Calculated properties

At the GGA-PBE level, RuIrNiCu in Pmm2 (-1.5% uniaxial strain along [100], other dimensions held) shows a DOS near E$_{F}$ (about ±0.2 eV) of 1.001 states/eV per atom, an avg. Fermi velocity v$_{F}$ of 3.023 10⁵ m/s and a strain energy E$_{s}$ of 4.750 meV/atom.

At the RPBE level, a two-dimensional (2D) nanosheet of Sn$_{2}$SO (remark: doubtful) shows an electron affinity (EA) of 3.4 eV.

According to GGA-PBE, NiAs-type MoN in P63/mmc (-1% uniaxial strain along [1-100]) has a mean lateral strain ε$_{lat}$ of 0.244 %.

At the GGA-PBEsol level, Ge$_{2}$Si$_{3}$ in C2/m (-2.4% biaxial strain in the (001) plane) shows a cell length a of 19.84 Å, a b lattice parameter of 3.820 Å, a c-axis length of 5.620 Å, a calculated density of 3.714 g/cm³, a ⟨d$_{NN}$⟩ of 2.349 Å and a minimum first-shell coordination distance d$_{min}$ of Si of 2.325 Å.

At the r²SCAN level, ZrSi$_{4}$GeN$_{8}$ in I$\bar{4}$ (+0.8% biaxial strain in the (001) plane) shows a cell length a of 6.806 Å, a c-axis length of 6.510 Å, a calculated density of 4.276 g/cm³, a ⟨d$_{NN}$⟩ of 1.766 Å, a minimum first-shell coordination distance d$_{min}$ of Ge of 1.908 Å and a largest Ge–ligand distance in the first coordination shell of 1.908 Å.

According to PET-OMat-S (machine-learned potential), Cd4SSe2Te in P3m1 has a K$_{0}$ of 43 GPa.

At the optB88-vdW level, CsInCl2 in Cmcm shows a directionally averaged hole effective mass (harmonic mean) of 0.742 m₀.

According to GGA-PBEsol, TaV$_{3}$O$_{8}$ in Cmmm (+1.6% biaxial strain in the (100) plane) (remark: doubtful: the average over energy may be far from the value at the Fermi level itself, and can even change the other way) has a DOS near E$_{F}$ (about ±0.4 eV) of 0.460 states/eV per atom and an electron spin polarization in an energy window around E$_{F}$ of 94.54 %.

At the TPSS level, NbMoN$_{2}$ in P$\bar{3}$m1 (-3% uniaxial strain along [0001], other dimensions held) shows a calculated VBM–CBM gap of 0.0 eV.

At the WC level, Mo$_{3}$RuPd$_{2}$Si$_{3}$ in P3m1 shows a DOS near E$_{F}$ (about ±0.2 eV) of 0.535 states/eV per atom.

At the GGA-PBEsol level, CaCdAsI in Pmm2 (+2% uniaxial strain along [001]) shows a strain energy E$_{s}$ of 0.457 meV/atom and a tension-positive uniaxial stress of 0.227 GPa.

Experimentally, unstrained FeAl (Pm-3m) has an ordered moment of 0 μB (for Fe). According to GGA-PBE, FeAl in Pm-3m (-2% biaxial strain in the (001) plane) has a DOS near E$_{F}$ (about ±0.2 eV) of 1.105 states/eV per atom, an avg. Fermi velocity v$_{F}$ of 3.014 10⁵ m/s, an electron spin polarization in an energy window around E$_{F}$ of -77.38 %, a maximum local spin moment of 0.743 μ_B, a strain energy E$_{s}$ of 7.324 meV/atom and an average in-plane stress (tensile positive) of -4.862 GPa.

According to r²SCAN, WMo3C4 in Pmm2 (+0.8% biaxial strain in the (001) plane) has a cell volume per atom of 11 Å^3/atom.

According to r²SCAN, Cd$_{2}$MgWO$_{6}$ in I4/m (on the lattice of Sr2MgWO6) has an electron effective mass of 0.32 m₀.

At the GGA-PBE level, In$_{2}$Ga$_{5}$AlN$_{8}$ in P3m1 (-0.8% biaxial strain in the (0001) plane) shows a cell volume per atom of 13 Å^3/atom.

At the MACE-MPA-0 (machine-learned potential) level, ScGaO3 in R3c shows a K$_{0}$ of 169 GPa.

According to PBE+D3(BJ), MgAg2 in Fd-3m (remark: doubtful: the k-mesh, or the interpolation on it, may be too coarse) has a DOS near E$_{F}$ (about ±0.4 eV) of 0.407 states/eV per atom.

At the MACE-MPA-0 (machine-learned potential) level, Ti6AlSiC4 in P-6m2 (at 4 GPa) shows a cell volume per atom of 12 Å^3/atom.

According to GGA-PBEsol, Ti$_{3}$Nb$_{3}$Al$_{2}$C$_{4}$ in P3m1 (-2% uniaxial strain along [11-20]) has a cell volume per atom of 13 Å^3/atom.

According to GGA-PBE, TiMoCoAl in Pmmm (+1.5% biaxial strain in the (010) plane) has a cell length a of 3.253 Å, a b lattice parameter of 4.038 Å, a c-axis length of 4.348 Å, a calculated density of 6.679 g/cm³, a ⟨d$_{NN}$⟩ of 2.593 Å and a minimum first-shell coordination distance d$_{min}$ of Co of 2.593 Å.

At the PBE+U level, GdAgMnO$_{4}$ in P4/nmm shows a net spin moment of 1.4 Bohr magnetons per atom.

At the GGA-PBEsol level, Au$_{10}$SnBi in C2 shows a calculated VBM–CBM gap of 0.0 eV.

At the GGA-PBEsol level, PtIr$_{2}$NiSi$_{4}$ in Pm shows a calculated density of 11.28 g/cm³, a ⟨d$_{NN}$⟩ of 2.369 Å, a cell length a of 5.327 Å, a b lattice parameter of 3.484 Å, a c-axis length of 5.951 Å and a conventional-cell β of 90.11 °.

At the GGA-PBEsol level, BaPbHf2O6 in P4/mmm (-1.6% biaxial strain in the (001) plane) shows an electron effective mass of 0.77 m₀.

According to LDA, TaRuIrCo in Pmmm has a cell volume per atom of 13 Å^3/atom.

According to GGA-PBE, Nb2CN in Imma has a cell volume per atom of 11 Å^3/atom.

Experiment gives Mo (Im-3m) a C44 of 109.2 GPa (single crystal, 273 K). According to GGA-PBE, Mo (molybdenum) in Im$\bar{3}$m has an elastic stiffness coefficient c$_{44}$ of 98.69 GPa.

At the GGA-PBE level, Hf$_{3}$Nb in Pmm2 (remark: doubtful: it includes the strain energy of another functional's geometry) shows a ΔE$_{f}$ of 0.1 eV/atom.

At the SevenNet-0 (machine-learned potential) level, Si$_{3}$CO$_{8}$ in C2 shows a VRH shear modulus G of 47.75 GPa and an E$_{Hill}$ of 93.69 GPa.

At the GGA-PBE level, Hf2SrBaO6 in Imm2, #44 (remark: doubtful) shows a cell volume per atom of 14 Å^3/atom.

At the GGA-PBEsol level, Au$_{2}$CuSn$_{3}$ in P$\bar{3}$m1 (+2% uniaxial strain along [1-100], other dimensions held) shows a calculated VBM–CBM gap of 0.0 eV.

At the r²SCAN level, Ba2Sc2NiO6 in I4mm shows a net spin moment of 0.2 Bohr magnetons per atom.